DFT results

Within HSE06@PBE, Al2PAs (space group Cm) (+0.8% biaxial strain in the (001) plane) is found to have a calculated band gap Eg of 2.16 eV.

Within HSEsol, SnSiO4 (space group Cmmm) is found to have a calculated band gap Eg of 3.97 eV.

Within PBE, L10 ZnPd (space group P4/mmm) is found to have a calculated band gap Eg of 0.00 eV.

In3AlN4 (space group P3m1) was studied in PBE, where its calculated band gap Eg equals 0.30 eV.

In₃GaO₆ (space group No. 148) (R-3 configuration, 50% heteroatomic pairs) was studied in WC, where its calculated band gap Eg equals 0.95 eV.

Experiment gives LiCl (rock-salt, Fm-3m) a band gap of 9.5 eV (approximate). Within GW (G0W0 from PBE), LiCl (space group No. 186) is found to have a calculated band gap Eg of 8.89 eV.

Within HSEsol, InY₂AlN₄ (space group No. 156) (P3m1 configuration, 10% heteroatomic pairs) is found to have a calculated band gap Eg of 1.96 eV.

Within PBEsol, a sheet of Zr2SSe3 is found to have a calculated band gap Eg of 0.45 eV.

MgSc2Ga2 (space group P4/mbm) (+1% biaxial strain in the (001) plane) was studied in r2SCAN, where its calculated band gap Eg equals 0.00 eV.

Li₃TaNb₂O₉ (space group No. 65) was studied in HSE06@PBE, where its calculated band gap Eg equals 3.71 eV.

Measurements on unstrained ZnSb (Pbca) find a band gap of 0.56 eV. Within HSE06, orthorhombic ZnSb (+1% axial strain in the [100] direction) is found to have a calculated band gap Eg of 0.65 eV.

In2B3N5 (space group Fmm2) was studied in LDA, where its calculated band gap Eg equals 1.85 eV.

Within GW (G0W0 from PBEsol), CdZnS₂ (space group No. 115) (remark: doubtful: differences from other cells or methods may come from unequal k-meshes, smearings or other settings) is found to have a calculated band gap Eg of 2.35 eV.

Within AM05, Hf₂Zr₂C₃N (space group No. 160) is found to have a calculated band gap Eg of 0.00 eV.

Within r2SCAN, AgCaLaTeO6 (space group F-43m) is found to have a calculated band gap Eg of 0.66 eV.

Experiment gives unstrained MgF2 (P42/mnm) an optical gap of 11.8 eV (single crystal, approximate one-photon absorption edge). Within HSE06@PBE, sellaite (MgF₂) ((001) plane strained biaxially by +1.6%) is found to have a calculated band gap Eg of 9.00 eV.

Experimentally, GaTe0.5Se0.5 (alloy, monoclinic, C2/m) has a band gap of 1.8 eV (nanostructure, photoluminescence). Within HSE06@PBE, Ga₂TeSe (space group No. 156) ((0001) plane strained biaxially by +0.8%) is found to have a calculated band gap Eg of 0.75 eV.

TiSiO₄ (space group No. 65) was studied in GW (G0W0 from LDA), where its calculated band gap Eg equals 2.87 eV.

SrCaTi₂O₆ (space group No. 123) was studied in HSE06, where its calculated band gap Eg equals 3.31 eV.

Ca3Ga (space group Fm-3m) (at 4 GPa) was studied in PBEsol, where its calculated band gap Eg equals 0.00 eV.

In the lab, Cd0.8Zn0.2Te (alloy, F-43m) shows an optical gap of 1.57 eV (300 K, transmission cut-on energy, optical transmission). Within HSE06@PBE, Cd4ZnTe5 (space group Imm2) (-2% biaxial strain in the (001) plane) is found to have a calculated band gap Eg of 1.42 eV.

Experiment gives NaCl (Fm-3m) a band gap of 9.1 eV. rock-salt NaCl (space group Fm-3m) was studied in HSE06@PBE, where its calculated band gap Eg equals 6.51 eV.

Within HSE06+D3(BJ)-ATM, Ca₂Ga₂O₅ (space group No. 46) (keeping the Ca₂In₂O₅ lattice) is found to have a calculated band gap Eg of 2.72 eV.

Cd₂MnZnTe₄ (space group No. 8) (+3% axial strain in the [100] direction) was studied in r²SCAN0, where its calculated band gap Eg equals 2.54 eV.

Within r2SCAN, Fe₂PtNi₅ (space group No. 65) is found to have a calculated band gap Eg of 0.00 eV.

In₂PSb (space group No. 160) (-1.5% axial strain in the [0001] direction) was studied in PBEsol, where its calculated band gap Eg equals 0.00 eV.

Within PBE, GeSi5N8 (space group Pm) is found to have a calculated band gap Eg of 4.02 eV.

Experiment gives unstrained MnO2 (phase not stated) a band gap of 0.25 eV. Within PBEsol+U, MnO₂ (space group No. 102) (+3% equibiaxial strain in (001), other strain components zero) is found to have a calculated band gap Eg of 0.23 eV.

Li₂TaTe₂ (space group No. 115) was studied in PBE, where its calculated band gap Eg equals 0.00 eV.

Experiment gives MgZn2O3 (alloy, P63mc) a band gap of 3.99 eV (film, optical transmission). MgZn₂O₃ (space group No. 156) was studied in HSE06@PBE, where its calculated band gap Eg equals 2.97 eV.

Within optB88-vdW, TaS₂ (space group No. 166) is found to have a calculated band gap Eg of 0.00 eV.

Measurements on unstrained BN (hexagonal, P63/mmc) find a band gap of 5.8 eV (298 K). Within rev-vdW-DF2, hexagonal BN (-0.8% axial strain in the [1-100] direction) (remark: doubtful: the k-points may have missed a band edge, or a crossing of bands) is found to have a calculated band gap Eg of 3.51 eV.